DFT results

r²SCAN run on PNO in Cc, +3% (001) biaxial strain, out-of-plane dimension fixed finished: calculated Eg^dir = 6.045 eV
r²SCAN+D3(BJ) run on PtS₂Cl₆ in P1̄, at 2 gigapascals finished: lattice constant a = 4.845 angstrom, unit-cell parameter b = 5.749 angstrom, lattice parameter c = 7.770 angstrom, mass density = 3.839 g/cm3, average nearest-neighbour interatomic distance = 2.114 angstrom, shortest Pt–neighbor distance in the first coordination shell = 2.256 angstrom; vs measured: PtS2Cl6 (P-1): a = 4.339, b = 6.821, c = 8.174 Å (on the paper's own axes)
PET-OMAD-S+D3(BJ) (machine-learned potential) run on MgLiVO₄ in Cmcm, at 10 gigapascals finished: mean atomic volume = 9.6 Å³ per atom; vs measured: MgLiVO4 (Cmcm) at ambient pressure: volume = 10.80 Å³/atom (293 K, diffraction)
GGA-PBEsol run on CaPtGe in Imm2, at 1.5 GPa finished: mean atomic volume = 19.1 Å³ per atom; vs measured: CaPtGe (Pnma) at ambient pressure: volume = 19.59 Å³/atom (diffraction)